At the optPBE-vdW level, TiZr2N [Immm, #71] shows an average volume per atom of 17.1 Å³/atom.

At the PBEsol level, ZnInAl [P4/nmm, #129] shows an average volume per atom of 18.8 Å³/atom.

At the r2SCAN level, La3Zn2Ga [P4/mmm, #123] (biaxial ε∥ = +1.5%, (100) plane) shows an electronic density of states near the Fermi level (within about 0.2 eV) of 1.022 states/eV per atom, an elastic strain energy of 2.312 meV per atom and a ⟨σ∥⟩ (tension positive) of 0.982 GPa.

At the PET-MAD-S 1.6 (machine-learned potential) level, V5Cu [Cmmm] shows a min. optical phonon freq. at Γ (imag. as negative) of 152.4 cm-1.

At the PET-OMat-S (machine-learned potential) level, LaGaSe2 [Pmc2_1, #26] shows an isotropic shear modulus μ (Hill approximation) of 32.41 GPa, a Young's modulus (Voigt–Reuss–Hill average) of 81.51 GPa, an isotropic Poisson ratio (VRH) of 0.257, a polycrystalline longitudinal elastic wave velocity vl of 4.059 km s⁻¹, an isotropic aggregate VS of 2.320 km s⁻¹ and a θD^el of 261.5 K.

According to TM, Mg2Si [Fm-3m] (-1% biaxial strain in the (111) plane) has an average volume per atom of 20.4 Å³/atom. Experiment gives unstrained Mg2Si (Fm-3m) a volume of 21.22 Å³/atom (diffraction).

According to PBEsol, CdMoN2 [P6_3mc, #186] (keeping the ZnMoN2 lattice) has an electronic density of states near the Fermi level (within about 0.2 eV) of 0.063 states/eV per atom.

At the PBEsol level, Lu2Ge2O7 [C2/m, #12] shows a formation energy from the elements of -2.63 eV atom⁻¹.

At the PBEsol level, In2Al2NP3 [Amm2, #38] shows a computed band gap of 0.00 eV.

At the PBEsol level, FrRbSe2S2 [C2/m] shows a formation energy from the elements of -0.58 eV atom⁻¹.

According to HSE06+D3(BJ), Pt3TeS5 [Cm, #8] (uniaxial strain ε = -3% along [010]) has an elastic strain energy of 8.712 meV per atom and a uniaxial stress (+ tensile, − compressive) of -4.970 GPa.

According to HSE06, Sr2MnO3 [Immm, #71] (uniaxial strain ε = -1% along [010]) has a computed band gap of 0.00 eV.

At the LDA+U level, NdNi4In [F-43m, #216] shows a computed band gap of 0.00 eV.

At the LDA level, HgSe [Cmc21] shows a maximum zone-centre phonon frequency ω_max of the modelled cell of 202.5 cm-1.

According to r2SCAN, HfTiMoZn [F-43m, #216] has a mass density of 9.569 g cm⁻³, a mean nearest-neighbour (NN) spacing of 2.796 Å, a length of lattice vector a of 6.456 Å and a mean bond length between the Zn site and its 8 nearest neighbours of 2.796 Å.

At the LDA level, MgPtO3 [Cmcm, #63] shows an electron band mass of 1.16 m_0.

At the r2SCAN level, SrZnO2 [R-3m, #166] (biaxial ε∥ = -2.4%, (0001) plane) shows a computed smallest direct gap of 3.368 eV. Experimentally, SrZnO2 (Pnma) has a band gap of 3.95 eV (nanostructure, optical absorption edge).

At the HISS level, MgTiZnGa [Pmmm, #47] (remark: without LO-TO splitting) shows a highest optical phonon frequency at Γ of 336 cm-1.

At the MACE-MPA-0 (machine-learned potential) level, Sc2GeO5 [Cmc2_1, #36] shows an average volume per atom of 12.4 Å³/atom. When Sc2GeO5 (C2/c) is measured, the volume is 12.69 Å³/atom (diffraction).

According to HSE06, ScZr2Al [I-4m2] has a min. optical phonon freq. at Γ (imag. as negative) of 109.3 cm-1.

According to PET-MAD-S 1.6 (machine-learned potential), CaMgTl2BrCl5 [P1, #1] (remark: doubtful) has an average volume per atom of 27.5 Å³/atom.

According to PBEsol, B7NP6 [I-4m2, #119] (uniaxial strain ε = -1.2% along [001]) has an average volume per atom of 10.6 Å³/atom.

At the r2SCAN level, Zr2VW [R-3m, #166] shows an isotropic aggregate VS of 2.112 km s⁻¹ and a θD^el of 265.9 K.

According to GW (G0W0@HSE06), CsRbAgSb [Ama2, #40] (biaxial ε∥ = +1.5%, (001) plane) has a computed band gap of 2.14 eV.